Computed values

Formula & Space group & Case & measured & Method & Remark & Result \\
\hline
B1 RbBr & - & at 3 GPa & RbBr (Fm-3m) at ambient pressure: a = 6.85 Å, density = 3.35 g/cm³ (single crystal, 300 K) & DFT-PBEsol & - & lattice parameter a 6.520 Å; crystal density 3.963 g cm⁻³; mean NN distance 3.260 Å; min. Br–1NN distance 3.260 Å; longest Br bond length in the first coordination shell 3.260 Å; relative change in volume ΔV/V_0 -13.67 % \\
Cs3Bi & Fm-3m & - & band gap = 0.55 eV (β) & DFT-PBEsol & - & computed energy gap 0.38 eV \\
LiF & Fm-3m & - & optical gap = 12.6 eV (lowest exciton) & GW (G0W0 from PBE) & - & computed energy gap 13.63 eV \\
rock-salt BaS & Fm-3m & -2.4% biaxial strain in the (110) plane & - & CHGNet 0.3.0 (machine-learned potential) & - & elastic strain energy 6.294 meV per atom; avg. in-plane stress (+ = tension) -1.254 GPa \\
Nb3MoN4 & P-6m2 & - & - & DFT-PBEsol & - & density of states within about 0.2 eV of the Fermi energy 0.275 states/eV per atom; Voigt–Reuss–Hill shear modulus 182.3 GPa; modulus of elasticity (Hill average) 465.6 GPa; C11 614.5 GPa; C12 231.0 GPa; C13 201.5 GPa \\
In2NSb & P-4m2 & - & - & DFT-r2SCAN & - & V/N 24.0 A^3/atom \\
body-centered cubic Mo & - & +0.75% shear strain between [110] and [001] & Mo (Im-3m): product of resistivity and mean free path = 6.2 10⁻¹⁶ Ω m² (film, 295 K, by Fuchs' model, Fuchs-Sondheimer fit of resistivity against thickness); unstrained Mo (Im-3m): plasma energy = 5.78 eV (from infrared Drude fit, optical) & DFT-PBE & - & density of states within about 0.2 eV of the Fermi energy 0.634 states/eV per atom; average v_F 7.814 10⁵ m/s; orientationally averaged unscreened plasma frequency 8.572 eV; direction-averaged ρλ 6.041 10⁻¹⁶ Ω m²; elastic strain energy 0.298 meV per atom; shear stress τ 0.814 GPa \\
2H-Si & - & - & a = 3.8, c = 6.28 Å (δ, hP4, metastable, decompressed from β-Si); Si (Fd-3m): density = 2.3 g/cm³ (bulk) & DFT-r2SCAN & - & crystal density 2.318 g cm⁻³; mean NN distance 2.351 Å; lattice parameter a 3.829 Å; c 6.336 Å; shortest Si–X distance (X any atom) 2.351 Å \\
AlGa2P2As & I-4m2 & - & - & DFT-PBEsol & - & ε(0) 12.7 \\
MgZn2O3 & I4/mmm & - & - & DFT-r2SCAN & - & E_form -2.05 eV/atom \\
WMoC & R3m & - & - & DFT-PBEsol & - & lattice parameter a 2.959 Å; c 14.49 Å; crystal density 13.22 g cm⁻³; mean NN distance 2.109 Å \\
antiperovskite Sc3BPb & - & - & - & DFT-PBEsol & - & compression modulus 85 GPa \\
TaSiC2 & P-4m2 & - & - & DFT-PBEsol & - & direction-averaged ρλ 10.62 10⁻¹⁶ Ω m²; (ρλ)_ab 9.337 10⁻¹⁶ Ω m²; ρλ figure of merit for c-axis transport 14.67 10⁻¹⁶ Ω m²; Poisson's ratio ν_H in the Hill approximation 0.371; polycrystalline longitudinal sound velocity 5.977 km/s; polycrystalline transverse sound velocity 2.708 km/s \\
ordered PtTe0.25S0.75 & I-42m & - & - & DFT (LDA) & - & V/N 19.8 A^3/atom \\
cubic CdF2 & - & +1.5% biaxial strain in the (001) plane & unstrained CdF2 (Fm-3m): volume = 13.03 Å³/atom (diffraction) & DFT-PBE & - & V/N 14.1 A^3/atom \\
3C-SiC & F-43m & - & electron mass = 0.31 m_e (zincblende) & DFT-PBEsol & - & conduction-band effective mass 0.29 m_0 \\
SrMg2Sb2 & P-3m1 & - & - & PET-OMAD-S (machine-learned potential) & - & C44 29.02 GPa; Poisson's ratio ν_H in the Hill approximation 0.229; polycrystalline longitudinal sound velocity 4.112 km/s; polycrystalline transverse sound velocity 2.439 km/s; θ_D from elastic constants 260.2 K \\
delta-AuSn & - & +3% biaxial strain in the (11-20) plane & - & DFT-r2SCAN & doubtful & elastic strain energy 10.68 meV per atom \\
NaTlO2 & R-3m & -2% biaxial strain in the (0001) plane & - & DFT-PBEsol & without LO-TO splitting & highest Γ-point phonon frequency 438 cm^-1 \\
YSeH & P-6m2 & +2.4% uniaxial strain along [11-20] & - & DFT-PBEsol & - & Voigt–Reuss–Hill shear modulus 67.57 GPa; modulus of elasticity (Hill average) 160.4 GPa; elastic strain energy 4.377 meV per atom; applied uniaxial stress (σ > 0 for tension) 3.710 GPa; Poisson's ratio ν_H in the Hill approximation 0.187 \\
cubic InP & F-43m & +2% biaxial strain in the (111) plane, other dimensions held & unstrained InP (F-43m): electron mass = 0.077 m_e (conductivity) & DFT-r2SCAN & - & conduction-band effective mass 0.06 m_0 \\
NbWC2 & P-6m2 & - & - & DFT-PBE & - & density of states within about 0.2 eV of the Fermi energy 0.433 states/eV per atom \\
SiSn & P-6m2 & +1.5% biaxial strain in the (0001) plane & - & DFT-HSE06 & - & computed lowest direct bandgap 0.498 eV \\
TaGeC2 & R3m & - & - & DFT-PBEsol & without LO-TO splitting & highest Γ-point phonon frequency 630 cm^-1 \\
MgBe2N2 & P-3m1 & +1% uniaxial strain along [0001] & - & DFT-PBEsol & - & minimum optical phonon frequency ω_min at the Γ point (imaginary modes negative) 314.5 cm^-1; average lattice thermal conductivity at room temperature 38.41 W/mK; κ_L perpendicular to c at room temperature 44.74 W/mK; average lattice thermal conductivity of the isotopically pure crystal at room temperature 40.23 W/mK \\
rocksalt MgO & - & - & band gap = 7.8 eV (rock-salt, approximate) & LAK & - & computed energy gap 5.95 eV \\
NbVB & P3m1 & - & - & DFT-r2SCAN & - & E_form -0.24 eV/atom \\
ordered Ge0.125Si0.875 & R3m & - & - & PET-OMAD-S (machine-learned potential) & - & Voigt–Reuss–Hill shear modulus 49.12 GPa; modulus of elasticity (Hill average) 123.6 GPa; C11 158.4 GPa; C12 53.20 GPa; C13 44.04 GPa; C33 167.0 GPa \\
rock-salt MgS & Fm-3m & +3% uniaxial strain along [001], other dimensions held & - & SevenNet-0 (machine-learned potential) & - & elastic strain energy 4.600 meV per atom; applied uniaxial stress (σ > 0 for tension) 2.602 GPa \\
zinc-blende ZnSe & F-43m & -2% uniaxial strain along [001] & unstrained ZnSe (zincblende, F-43m): hole mass = 0.6 m_e & rSCAN & - & hole effective mass (harmonic mean over directions) 0.276 m_0; elastic strain energy 1.474 meV per atom; applied uniaxial stress (σ > 0 for tension) -1.003 GPa \\
Al4As3P & P-43m & - & - & DFT-r2SCAN & - & E_form -0.66 eV/atom \\
NbTa2C3 & P-3m1 & - & - & DFT (LDA) & - & density of states within about 0.2 eV of the Fermi energy 0.320 states/eV per atom \\